First-principles data

formula; space group; system; method; remark; result; experimental value
Cs2 Nb1 O6 Ta1; Pmm2; (001) biaxial strain, ε = -2.4%; DFT (r2SCAN); doubtful; reciprocal of the direction-averaged inverse hole effective mass 1.536 m₀; -
SnMoS4; P21/m; -0.5% biaxial strain in the (001) plane; PBE+D3(BJ); -; calculated E_gap 0.0 eV; -
NbP; P-6m2; +0.5% biaxial strain in the (0001) plane; DFT (PBE); without LO-TO splitting; maximum zone-center phonon frequency (no LO-TO splitting) 356 1/cm; unstrained NbP (I41md): highest zone-centre phonon 391 cm⁻¹ (single crystal, Raman at room temperature)
Ge1 Si14 Sn1; P4̄2m; -; DFT (PBE); -; calculated E_gap 0.3 eV; -
Si4 Ta2 Ti1 Zr1; Pmm2; uniaxial [010] strain of +1.5%; DFT (PBE); -; volume 16 A^3/atom; -
Ge2 S1 Se1; Pmn2₁; uniaxial [100] strain of -1.5%; HSE06@PBE; -; calculated lowest direct bandgap 1.662 eV; unstrained Ge2 S1 Se1 (alloy, Pnma): smallest direct gap 1.38 eV (polarised absorption and photoreflectance)
Zr4HfS10; Immm; -; hybrid DFT (HSE06); -; calculated E_gap 0.5 eV; -
Cl3 Cr2 F3; -; free-standing 2D crystal, uniaxial strain of +0.8% in the sheet plane, transverse to the shortest primitive vector; DFT (PBE); doubtful; electron affinity 4.6 eV; -
As1 Br1 Cd2; P3m1; cell parameters taken from Cd₂AsI; PBEsol0; -; calculated E_gap 0.6 eV; -
lithiophilite (lithium manganese(II) phosphate); -; -; hybrid DFT (HSE06); -; calculated E_gap 4.8 eV; -
Mo2 Nb1 W1; P2/m; (001) biaxial strain, ε = -2%; PET-OMat-S (machine-learned potential); -; volume 16 A^3/atom; -
Al1 Mn3 Pt4; Im3̄m; -; DFT (PBEsol); not the ground state; "density of electronic states g(E) within roughly 0.2 eV on either side of the Fermi level 0.569 states/eV per atom; spin polarisation near the Fermi level -34.19 %; single-crystal elastic constant C11 132.2 GPa; single-crystal elastic constant C12 220.3 GPa; single-crystal elastic constant C44 107.1 GPa; maximum local spin moment 3.775 μ_B"; -